Computed values

formula & space group & case & method & remark & result & experiment \\
\hline
InBNP & No. 26 & - & r2SCAN+rVV10 & - & average DOS within approximately ±0.2 eV of the Fermi level 0.067 states/eV per atom & - \\
W$_{2}$CuYO$_{8}$ & No. 2 & - & evGW0@r2SCAN & - & calculated smallest direct gap 2.750 eV & - \\
AlIn$_{3}$As$_{4}$ & No. 6 & constrained to the In$_{3}$AlSb$_{4}$ lattice & DFT-PBEsol & - & lowest zone-center optical phonon frequency (negative if imaginary) 49.22 cm-1 & - \\
GaInMn$_{6}$C$_{2}$ & No. 225 & +1% axial strain in the [001] direction & DFT-PBEsol & - & lowest zone-center optical phonon frequency (negative if imaginary) 111.0 cm-1 & - \\
MnCaSiCO$_{6}$ & No. 146 & - & DFT (r2SCAN) & - & magnetization M 0.50 μB per atom & - \\
BiTlF$_{6}$ & No. 166 & - & DFT (LDA) & - & average volume per atom 15.4 Å^3/atom & - \\
Sr2OIBr & Ima2 & +1.5% biaxial strain in the (100) plane & vdW-DF-cx & - & average volume per atom 29.9 Å^3/atom & - \\
L10 IrTa & - & - & PBEsol+SOC & - & calculated E$_{g}$ 0.00 eV & - \\
BaCu2As2 & P4/nmm & +2.4% shear strain between [001] and [100] & DFT (r2SCAN) & - & average DOS within approximately ±0.2 eV of the Fermi level 0.387 states/eV per atom; strain energy 2.190 meV/atom; shearing stress (τ) 1.448 GPa & - \\
CoNi2 & I4/mmm & - & optB88-vdW & - & average DOS within approximately ±0.2 eV of the Fermi level 1.044 states/eV per atom; mean Fermi velocity ⟨v$_{F}$⟩ 3.252 10⁵ m/s; spin polarisation in the vicinity of the Fermi level -70.51 %; highest spin moment of any atom 1.690 Bohr magnetons & - \\
RbBeSb & P-6m2 & - & PET-OMAD-S (machine-learned potential) & - & lowest zone-center optical phonon frequency (negative if imaginary) 70.94 cm-1; average lattice thermal conductivity at 300 K 3.981 W/(m K); in-plane (⊥ c) lattice thermal conductivity at 300 K 5.366 W/(m K); κ$_{L}$ along the c axis at 300 K 1.212 W/(m K); κ$_{l}$,avg (300 K, no isotope scattering) 4.008 W/(m K) & - \\
Fe2CoGe & P4/mmm & - & HISS & - & average volume per atom 13.0 Å^3/atom & - \\
Hg5SSeTe3 & R3m & -1% uniaxial strain along [0001] & DFT (r2SCAN) & without LO-TO splitting & highest optical phonon frequency at Γ 242 cm-1 & - \\
CuInSSe & I212121 & -0.75% uniaxial strain along [001] & hybrid DFT (HSE06) & - & calculated E$_{g}$ 1.06 eV & unstrained CuInSSe (alloy, I-42d): band gap 1.2 eV \\
TiSrF$_{6}$ & No. 166 & - & r2SCAN+rVV10 & - & ΔE$_{f}$ -3.97 eV atom⁻¹ & - \\
Sc$_{2}$PSe & No. 123 & - & hybrid DFT (HSE06) & doubtful: it includes the strain energy of another functional's geometry & ΔE$_{f}$ -1.78 eV atom⁻¹ & - \\
Al$_{2}$Ga$_{2}$As$_{3}$Sb & No. 42 & - & DFT (r2SCAN) & - & average volume per atom 24.3 Å^3/atom & - \\
SbP$_{5}$ & No. 8 & constrained to the AsP$_{5}$ lattice & HSE06+D3(BJ) & - & calculated smallest direct gap 0.817 eV & - \\
BiLaCs$_{2}$S$_{4}$ & No. 10 & - & r2SCAN+D4 & - & calculated E$_{g}$ 2.21 eV & - \\
Fe2P-type Pd$_{2}$Ge & - & (0001) plane strained biaxially by +2% & DFT (r2SCAN) & without LO-TO splitting & highest optical phonon frequency at Γ 222 cm-1 & - \\
MgWO4 & P21/c & - & DFT-PBEsol & without LO-TO splitting & highest optical phonon frequency at Γ 1029 cm-1 & MgWO4 (wolframite, P2/c): highest zone-centre phonon 916.8 cm⁻¹ (single crystal, Raman scattering) \\
Ni$_{2}$TiSi & No. 194 & - & PET-OMat-S (machine-learned potential) & without LO-TO splitting & highest optical phonon frequency at Γ 389 cm-1 & - \\
Mg$_{2}$SeTe & No. 166 & - & hybrid DFT (HSE06) & - & calculated E$_{g}$ 1.14 eV & - \\
TiCu$_{2}$F$_{6}$ & No. 162 & - & hybrid DFT (HSE06) & without LO-TO splitting & highest optical phonon frequency at Γ 578 cm-1 & - \\
Ni$_{2}$ZrP$_{2}$ & No. 139 & - & hybrid DFT (HSE06) & - & average volume per atom 12.7 Å^3/atom & - \\
ZrAg$_{3}$F$_{7}$ & No. 8 & constrained to the Ag$_{3}$TiF$_{7}$ lattice & DFT-PBEsol & - & calculated smallest direct gap 1.457 eV & - \\
AlAs3BIn & Cm, No. 8 & - & DFT (r2SCAN) & doubtful & electron effective mass 0.28 m₀ & - \\
TiWSi & No. 59 & - & HISS+SOC & - & calculated E$_{g}$ 0.00 eV & - \\
InSc$_{4}$SiC$_{2}$ & No. 187 & - & r2SCAN-L & - & average DOS within approximately ±0.2 eV of the Fermi level 0.394 states/eV per atom & - \\
Li$_{4}$Sr$_{3}$BaSb$_{4}$ & No. 12 & - & DFT-PBEsol & - & hole effective mass m$_{h}$* harmonically averaged over directions 0.179 m₀; isotropic shear modulus μ (Hill approximation) 27.74 GPa; Hill-averaged Young's modulus 65.77 GPa; ν$_{VRH}$ 0.185; polycrystalline longitudinal sound velocity 3.985 km s⁻¹ & - \\
half-Heusler RuTaSb & - & - & DFT (r2SCAN) & without LO-TO splitting & highest optical phonon frequency at Γ 233 cm-1 & - \\
InAgSc$_{2}$ & No. 225 & - & DFT (r2SCAN) & without LO-TO splitting & highest optical phonon frequency at Γ 199 cm-1 & - \\